Calculated properties

the (10-10) ordered Sn0.5Ge0.5 surface in P6_3mc (7.4 Å film, hydrogen-capped) was studied in DFT-PBE, where its calculated smallest direct gap equals 0.948 eV. the (10-10) AlCu surface in R-3m (4.8 Å film) was studied in DFT-PBEsol, where its work function equals 4.3 eV. The (001) surface of Co2C (dicobalt carbide) in Pnnm (4.2 Å film) was studied in DFT-PBE, where its calculated band gap equals 0.0 eV. Within MACE-MPA-0 (machine-learned potential), ordered Cd0.75Zn0.25O in C2/m is found to have a formation energy of -1.2 eV/atom. Within DFT-PBE, a neutral Li interstitial in SnGe3 in P-4m2 (32-atom cell) is found to have a largest shift of a host atom of 0.050 Å. TaWN2 in P3m1 was studied in DFT (LDA), where its density of states within about 0.2 eV of the Fermi level equals 0.771 states/eV per atom. When In0.5Al0.5P (alloy, F-43m) is measured, the smallest direct gap is 2.69 eV (film, 5 K). Within AM05, the (11-20) CuPt-ordered In0.5Al0.5P surface (8.0 Å film) is found to have a calculated band gap of 1.4 eV. Cu substituting for Ru in ReRuB4 in P-6m2 (1 in 4) was studied in LAK, where its density of states within about 0.4 eV of the Fermi level equals 0.186 states/eV per atom. Within PBE0, a sheet of ordered In0.5Ga0.5S0.5Se0.5 in R3m (1 layer) is found to have a calculated band gap of 3.5 eV. Bi substituting for Ge (site 1 of 3) in Ge3Si7 in Cm (1 in 9) was studied in DFT-PBEsol (remark: doubtful: it includes the strain energy of another functional's geometry), where its substitution energy equals 1.4 eV. Within DFT-PBEsol, the (11-20) ordered Cd0.5Hg0.5S surface in P3m1 (8.3 Å film) is found to have an ionization energy of 5.9 eV. D03 Fe3Ni was studied in DFT-PBEsol, where its density of states within about 0.4 eV of the Fermi level equals 1.111 states/eV per atom, its spin polarisation near the Fermi level equals -47.38 % and its largest spin moment on one atom equals 2.643 μB. Within DFT-r2SCAN, a neutral N vacancy defect (site 3 of 8) in SnGeSiN4 in Pm (28-atom cell) is found to have a calculated widest gap near the Fermi level of 1.429 eV and a calculated gap between filled and empty levels of 0.000 eV. A (11-20) film of PdAu (about 8 Å thick ({110} on the underlying cubic axes)) was studied in RPBE, where its work function equals 4.9 eV. Within DFT-PBE, Ti3V2Si3 in P6_3/mcm is found to have a density of states within about 0.4 eV of the Fermi level of 0.657 states/eV per atom. Measurements on InGaZnO4 (R-3m) find a band gap of 3.5 eV (single crystal). InGaZnO4 (IGZO) in R3m was studied in PBE0, where its calculated widest gap near the Fermi level equals 3.685 eV and its calculated gap between filled and empty levels equals 3.685 eV. the (110) Mn2ZnAl surface in P4/mmm (5.7 Å film) was studied in DFT-PBEsol, where its net magnetic moment equals 1.4 μB/atom. Within DFT-PBEsol, a sheet of TiSe2 (titanium diselenide) is found to have a density of states within about 0.4 eV of the Fermi level of 0.348 states/eV per atom. Within DFT-HSE06, an Al atom occupying a Ge lattice site (next to 2 Se and 1 Te) in a sheet of ordered GeSe0.75Te0.25 (1 in 16) (remark: doubtful: the k-mesh, or the interpolation on it, may be too coarse) is found to have a calculated widest gap near the Fermi level of 0.291 eV, a net spin moment of the cell of 1 μB and a largest spin moment on one atom of 0.155 μB. the (10-10) rhombohedral copper scandium oxide surface (5.5 Å film) was studied in DFT-PBEsol, where its mean distance to the nearest neighbour equals 1.820 Å, its distance between the film's outermost nuclei equals 6.304 Å and its shortest distance between two atoms equals 1.778 Å. Within r2SCAN+D4, a sheet of LiO4I in I4_1/a (1 layer) is found to have a hole mass (harmonic mean over directions) of 2.752 m_e. Within PBE+D3(BJ), a sheet of PbSnI6 in R3 (1 layer) is found to have an electron affinity of 5.4 eV. Within DFT-r2SCAN, the (11-20) SrAgAs surface in P6_3/mmc (8.9 Å film) is found to have a mean distance to the nearest neighbour of 2.754 Å, a distance between the film's outermost nuclei of 6.844 Å and a shortest distance between two atoms of 2.526 Å. A neutral Ni-on-Pt antisite in Fe6PtNi in P4/mmm (32-atom cell) was studied in DFT-PBEsol, where its density of states within about 0.4 eV of the Fermi level equals 1.021 states/eV per atom, its spin polarisation near the Fermi level equals -47.98 %, its net spin moment of the cell equals 68.17 μB and its largest spin moment on one atom equals 2.701 μB. the (100) Ag2HgSiTe4 surface in I-42m (12.6 Å film) was studied in HSEsol, where its calculated band gap equals 1.4 eV. Within HSE06@PBE, a sheet of CdI2-type MgBr2 in P-3m1 (3 layers) is found to have an ionization energy of 8.1 eV. Within SevenNet-l3i5 (machine-learned potential), the (11-20) Li4AgCuSb2 surface in R3m (6.9 Å film) is found to have a surface energy of 0.4 J/m2. A sheet of PtAsF in P3m1 (1 layer) was studied in r2SCAN+rVV10 (remark: doubtful), where its ionization energy equals 6.3 eV. Within DFT-PBE, the (110) B2 TaW surface (9.2 Å film) is found to have a density of states within about 0.2 eV of the Fermi level of 0.840 states/eV per atom. Within rSCAN, a (001) film of HfTa2Ge2Si4 (about 13 Å thick (on the ordered crystal's own axes)) is found to have a calculated band gap of 0.0 eV. A Sb atom occupying a Mg lattice site in zinc-blende magnesium telluride (12.5% Sb) was studied in DFT-r2SCAN, where its net spin moment of the cell equals 1 μB and its largest spin moment on one atom equals 0.293 μB. In experiments on CdSe (α (hexagonal), P63mc), the formation enthalpy is -136 kJ/mol, or -0.705 eV/atom (298 K). Within BLYP+D3(BJ), zinc-blende cadmium selenide in F-43m is found to have a formation energy of -0.6 eV/atom.